We ran PET-MAD-S 1.6 (machine-learned potential) on K2Li4LaAcAs4 (space group C2/m) and found that its formation energy is -1.1 eV atom⁻¹.
When marcasite-type RuSb2 is calculated with r2SCAN, the formation energy is -0.3 eV atom⁻¹. Experiment gives it a formation enthalpy of -50.39 kJ/mol (powder, high-temperature direct synthesis calorimetry).
We ran PBEsol on the Hf-In-Al compound HfIn2Al (space group I-4m2, #119) and found that its formation energy is -0.2 eV atom⁻¹.
When NbTe2IBr (space group P-1, #2) is calculated with r2SCAN+D3(BJ), the formation energy is -0.7 eV atom⁻¹.
When the Zr-Au-Hg compound ZrAuHg4 (space group P6/mmm, #191) is calculated with AM05, the formation energy is -0.2 eV atom⁻¹.
When the Ti-Ga compound TiGa (space group Amm2, #38) is calculated with r2SCAN, the formation energy is -0.5 eV atom⁻¹.
We ran PBEsol on the Co-Sn compound CoSn2 (space group I4/mcm, #140) and found that its formation energy is -0.1 eV atom⁻¹.
We ran MS1 on the Y-Pt-Ag compound YPt2Ag3 (space group Imm2, #44) (remark: doubtful: it includes the strain energy of another functional's geometry) and found that its formation energy is -0.5 eV atom⁻¹.
We ran r2SCAN on Mg3GeN (space group Pm-3m, #221) and found that its formation energy is -0.5 eV atom⁻¹.
When Sr4TeSe3 (space group R-3m) is calculated with N12 (remark: doubtful: it includes the strain energy of another functional's geometry), the formation energy is -1.8 eV atom⁻¹.
We ran rMS-RPBEl on Ti4N3 (space group Cmmm) and found that its formation energy is -1.5 eV atom⁻¹.
We ran LDA on SrAg2Al3 (space group P6/mmm) and found that its formation energy is -0.3 eV atom⁻¹.
We ran r2SCAN on Ag2InGaO4 (space group P-3m1) and found that its formation energy is -1.3 eV atom⁻¹.
We ran LDA on Ga5N2P2As (space group Imm2) (remark: doubtful: it includes the strain energy of another functional's geometry) and found that its formation energy is -0.3 eV atom⁻¹.
When wolframite InTaO4 is calculated with MACE-MPA-0 (machine-learned potential), the formation energy is -2.5 eV atom⁻¹.
We ran HSE06 on SnGe3Te4 (space group P3m1) (remark: doubtful: it includes the strain energy of another functional's geometry) and found that its formation energy is 0.0 eV atom⁻¹.
We ran PBEsol on niobium zinc carbide (Nb2ZnC) (space group P63/mmc, #194) and found that its formation energy is -0.4 eV atom⁻¹.
When magnesium tin oxide (Mg3SnO) (space group Pm-3m, #221) is calculated with r2SCAN, the formation energy is -1.1 eV atom⁻¹.
When GaAl2BP4 (space group R3m, #160) is calculated with r2SCAN+SOC, the formation energy is -0.4 eV atom⁻¹.
We ran r2SCAN+rVV10 on aluminum germanide (Al6Ge5) (space group R-3c, #167) and found that its formation energy is 0.0 eV atom⁻¹.
We ran SCAN+rVV10 on thallium tungsten oxide (Tl6WO12) (space group R-3, #148) and found that its formation energy is -1.1 eV atom⁻¹.
When IrSbTe (space group P213, #198) is calculated with HSE06, the formation energy is -0.6 eV atom⁻¹.
When the Ta-Mo-Ir compound TaMo5Ir2 (space group P-4m2, #115) is calculated with MS2 (remark: doubtful: it includes the strain energy of another functional's geometry), the formation energy is -0.2 eV atom⁻¹.
We ran PBEsol on AlPOTeSe2 (space group P1, #1) and found that its formation energy is -0.7 eV atom⁻¹.